First-principles data

Crystal & Space group & Case & Functional & Remark & net magnetization [μ_B/atom] & measured \\
\hline
Sr2TiMnO6 & Fm-3m & - & PBE+U & - & 0.00 & - \\
Y2Mn2O7 & Fd-3m & ferromagnetic configuration & LDA (VWN)+U & - & 0.55 & Y2Mn2O7 (Fd-3m): saturation moment per atom 0.4818 μB (powder, 5 K, magnetization versus field) \\
CuCrF5 & Pnma & - & PBE+U & - & 0.57 & - \\
VNbO4 & Cmmm & +2% (010) biaxial strain & PBEsol & - & 0.31 & - \\
FeCoGa2 & P4/mmm & uniaxially strained by -2.4% along [110] & PBEsol & - & 0.10 & - \\
RbNiNb2O7 & Pmc21 & - & r2SCAN & - & 0.27 & - \\
Ba2ZrRuO6 & Fm-3m & - & PBEsol & - & 0.20 & - \\
α-manganese arsenide & P63/mmc & - & PBEsol & - & 1.45 & saturation moment per atom 1.7 μB (NiAs type, extrapolated to 0 K, magnetization) \\
MnTi2ZrO6 & R3 & - & PBEsol & doubtful & 0.30 & - \\
Sr3MnGe2O9 & C2/c & - & r2SCAN & - & 0.20 & - \\
YFeNi4Se8 & F-43m & at a pressure of 3 GPa & PBEsol & - & 0.03 & - \\
MoReS3Te & P3m1 & - & PBE & - & 0.06 & - \\